In5N3Sb2 [R-3m] (on the lattice of In5N3As2) was studied in r²SCAN (remark: without LO-TO splitting), where its top zone-centre optical mode equals 454 cm-1.
Within LDA, rhombohedral Sn<sub>2</sub>Si<sub>3</sub>Ge<sub>5</sub> [R3m, rhombohedral] (applied [0001]–[1-100] shear of +0.75%) is found to have an energy relative to the unstrained structure of 0.174 meV atom⁻¹ and a shearing stress (τ) of 0.326 GPa.
Within PBEsol, Zn2Al3GaO8 [R-3m] is found to have an ε(0) of 9.6.
Within SevenNet-l3i5 (machine-learned potential), trigonal BaCaAu<sub>2</sub>Ag<sub>2</sub> [P-3m1, trigonal] is found to have a C<sub>44</sub> of 9.99 GPa, a VRH Poisson's ratio of 0.368, a longitudinal wave speed c<sub>L</sub> in a polycrystal of 2.839 km s⁻¹, a S-wave velocity of the polycrystalline material of 1.298 km s⁻¹ and a Debye temperature (elastic) of 145.8 K.
Within RS-DDH, NaH [P63/mmc] is found to have a calculated bandgap of 4.72 eV.
Within HSE06, orthorhombic ZrMo<sub>3</sub>CN<sub>3</sub> [Amm2, orthorhombic] (lattice fixed to that of ZrNb<sub>3</sub>CN<sub>3</sub>) is found to have a density of electronic states g(E) within roughly 0.2 eV on either side of the Fermi level of 0.417 states/eV per atom.
cubic CaLaInSn [F-43m, cubic] was studied in r²SCAN, where its density of electronic states g(E) within roughly 0.2 eV on either side of the Fermi level equals 0.559 states/eV per atom, its ⟨v<sub>F</sub>⟩ equals 6.620 10⁵ m/s, its polarization-averaged intraband plasma energy equals 4.833 eV and its directionally averaged resistivity–mean free path product equals 14.78 10⁻¹⁶ Ω m².
Within HSE06, orthorhombic Al<sub>2</sub>TaNbSe<sub>8</sub> [Immm, orthorhombic] is found to have a density of electronic states g(E) within roughly 0.4 eV on either side of the Fermi level of 0.142 states/eV per atom.
Within HSE06, monoclinic PbCd<sub>3</sub>Se<sub>2</sub>S<sub>2</sub> [C2, monoclinic] (applied [001]–[010] shear of +4.5%) is found to have a calculated bandgap of 2.16 eV.
Within PET-MAD-S 1.6 (machine-learned potential), tetragonal PdZr<sub>2</sub> [I4/mcm, tetragonal] (remark: without LO-TO splitting) is found to have a top zone-centre optical mode of 214 cm-1.
CaPbCdO2Cl2 [Cm] was studied in MACE-MPA-0+D3(BJ) (machine-learned potential), where its bulk elastic modulus equals 45 GPa.
Pd ((110)-plane biaxial strain: +1.6%) was studied in LAK, where its density of electronic states g(E) within roughly 0.2 eV on either side of the Fermi level equals 2.326 states/eV per atom, its ⟨v<sub>F</sub>⟩ equals 2.584 10⁵ m/s, its polarization-averaged intraband plasma energy equals 6.491 eV, its directionally averaged resistivity–mean free path product equals 5.244 10⁻¹⁶ Ω m², its energy relative to the unstrained structure equals 4.125 meV atom⁻¹ and its average of the two in-plane principal stresses (tension taken as positive) equals 2.573 GPa. In experiments on unstrained Pd (Fm-3m), the plasma energy is 5.46 eV (Drude fit by eye to infrared optical constants).
triclinic Ti<sub>3</sub>PtS<sub>4</sub>Se<sub>2</sub>Te<sub>2</sub> [P1, triclinic] was studied in rVV10, where its softest optical mode frequency at q = 0 (negative if unstable) equals 49.76 cm-1.
Within PET-MAD-S 1.6 (machine-learned potential), GaAl3N3P [Cm] is found to have a bulk elastic modulus of 156 GPa.
cubic CsKS [F-43m, cubic] was studied in HSE06, where its calculated bandgap equals 2.92 eV.
Within PET-OMat-S (machine-learned potential), orthorhombic Ta<sub>2</sub>HfSi<sub>6</sub> [C222, orthorhombic] is found to have a softest optical mode frequency at q = 0 (negative if unstable) of 93.31 cm-1.
Within r²SCAN, tetragonal ZnLaSn [P4/nmm, tetragonal] is found to have a density of 6.828 g/cm³, a mean distance to the closest neighbouring atom of 2.962 Å, a unit-cell parameter a of 4.728 Å, a lattice parameter c of 7.027 Å and an average Zn-site bond length (12 nearest neighbors) of 3.120 Å.
Within r²SCAN, chalcopyrite ZnGeN<sub>2</sub> is found to have a ΔH<sub>f</sub> of -0.33 eV/atom.
Within r²SCAN, trigonal CdZn<sub>5</sub>S<sub>5</sub>Se [P3m1, trigonal] is found to have a ΔH<sub>f</sub> of -0.92 eV/atom.
Within optB88-vdW, tetragonal MgS [P4<sub>2</sub>/mnm, tetragonal] (P = 2 GPa) is found to have an average volume per atom of 23.4 Å³ per atom. Experiment gives MgS (Fm-3m) at ambient pressure a volume of 17.61 Å³/atom (diffraction).
Within HSE06, cubic K<sub>2</sub>NaP [F-43m, cubic] is found to have an average volume per atom of 27.1 Å³ per atom.
Within PBEsol, tetragonal TiPtAg [I4mm, tetragonal] (lattice fixed to that of TiNiAg) is found to have a density of electronic states g(E) within roughly 0.2 eV on either side of the Fermi level of 0.522 states/eV per atom and a ⟨v<sub>F</sub>⟩ of 3.491 10⁵ m/s.
Within rMS-RPBEl, tetragonal MgTaN<sub>2</sub> [P4/mmm, tetragonal] is found to have a calculated bandgap of 0.00 eV.
orthorhombic Ba<sub>6</sub>ZrSe<sub>5</sub>O<sub>3</sub> [Fmm2, orthorhombic] was studied in HSE06, where its conduction-band effective mass equals 0.42 mₑ.